orthorhombic FePtPdNi (#47) was studied in EAM (force field), where its volume per atom equals 12.9 Å3/atom.

Within DFT (LDA), trigonal NbSiCSn (#156) is found to have a volume per atom of 16.2 Å3/atom.

Within PW91, cubic AgCu2Sn (#216) (at 4 GPa) is found to have a volume per atom of 15.9 Å3/atom.

vacancy-ordered double perovskite Cs2PbCl6 was studied in DFT (LDA), where its volume per atom equals 28.4 Å3/atom. As measured, it has a volume of 31.38 Å³/atom (diffraction).